Formula	Space group	Case	experimental value	Functional	Remark	Result
CaTlSbBr2Cl4	C2	+3% uniaxial strain along [001]	-	DD-r2SCANH	-	theoretical minimum vertical band gap 4.964 eV
La2Ge2Se	R-3m	-	-	HSE12	-	electronic DOS in a window of about ±0.2 eV centered on the Fermi energy 0.242 states/eV per atom
BaZn2Al	R-3m	-	-	hybrid DFT (HSE06)	-	theoretical band gap 0.0 eV
FeCu4S4	I-42m	under an applied pressure of 4.5 GPa	-	DFT (r2SCAN)	-	net spin moment 0.4 μ_B/atom
KRb2TeF	P4/mmm	-	-	DFT (PBEsol)	-	average volume per atom 31 Å³/atom
YRh2NiB	P4/mmm	uniaxially strained by +2% along [100], zero transverse strain	-	hybrid DFT (HSE06)	-	softest optical mode frequency at q = 0 (negative if unstable) 97.18 cm⁻¹
AgCuVSO3	P1	-	-	DFT (PBEsol)	-	average volume per atom 15 Å³/atom
BaRhAg2	R3m	-	-	DFT (PBEsol)	without LO-TO splitting	highest Γ-point phonon frequency 193 cm⁻¹
cesium metaniobate	P4mm	-	-	TPSSh	-	theoretical minimum vertical band gap 3.550 eV
CaLaPdGa	F-43m	-	-	DFT (r2SCAN)	-	crystallographic density D_x 6.028 g/cm³; average nearest-neighbor distance 3.167 Å; unit-cell parameter a 7.314 Å; average distance from the Pd site to its 8 nearest neighbors 3.167 Å
Au2CdPbS2Se2	Fmm2	-	-	PET-OMAD-S (machine-learned potential)	without LO-TO splitting	highest Γ-point phonon frequency 293 cm⁻¹
Ca6InGaO2	Fm-3m	-	-	MACE-MPA-0 (machine-learned potential)	-	Voigt–Reuss–Hill shear modulus 30.43 GPa; Hill-averaged Young's modulus 76.64 GPa; highest Γ-point phonon frequency of the simulation cell 298.9 cm⁻¹; Voigt-Reuss-Hill Poisson ratio ν_VRH 0.259; polycrystalline longitudinal sound velocity 5.327 km s⁻¹; transverse wave speed c_T in a polycrystalline solid 3.036 km s⁻¹
Cs2AgTaSe4	Fddd	-1% axial strain in the [010] direction	-	DFT (r2SCAN)	-	softest optical mode frequency at q = 0 (negative if unstable) 13.00 cm⁻¹
carborundum	Imm2	-	SiC (3C (zinc blende), F-43m): highest zone-centre phonon = 797.5 cm⁻¹ (292 K, FTIR reflectance)	PET-MAD-S 1.6 (machine-learned potential)	without LO-TO splitting	highest Γ-point phonon frequency 878 cm⁻¹
ordered Hg0.2Zn0.8S	I-4	under biaxial strain of -0.8% in the (001) plane	-	SevenNet-0 (machine-learned potential)	-	ΔE vs. the undeformed cell 0.621 meV atom⁻¹; average in-plane stress (tensile positive) -0.582 GPa
In2S3	I41md	-	In2S3 (β, I41/amd): band gap = 2.0 eV (direct)	DD-r2SCANH	-	theoretical band gap 3.7 eV
plumbous oxide	Pnma	under biaxial strain of -3% in the (100) plane	-	r2SCAN+rVV10	doubtful	maximum first-shell Pb–neighbour separation r_max 2.441 Å
ordered Cd0.5Zn0.5SiSb1.5P0.5	P1	-	-	SevenNet-l3i5 (machine-learned potential)	-	average volume per atom 27 Å³/atom
Cr6N	P-31m	-	-	r2SCAN+rVV10	-	ΔE_f 0.2 eV per atom
HfNiAs	P63/mmc	-	-	DFT (r2SCAN)	-	ΔE_f -0.8 eV per atom
NiPt5Fe2	I4/mmm	-1.2% biaxial strain in the (001) plane	-	EAM (force field)	-	ΔE vs. the undeformed cell 2.533 meV atom⁻¹; average in-plane stress (tensile positive) -2.571 GPa
LaScAuSi2	I-4m2	-	-	hybrid DFT (HSE06)	doubtful: it includes the strain energy of another functional's geometry	ΔE_f -0.8 eV per atom
LaAu2ZnGe2	P-3m1	-	-	hybrid DFT (HSE06)	-	ΔE_f -0.5 eV per atom
Y2NS	P63/mmc	same cell size and shape as Sc2NS	-	r2SCAN-L	-	electronic DOS in a window of about ±0.2 eV centered on the Fermi energy 0.299 states/eV per atom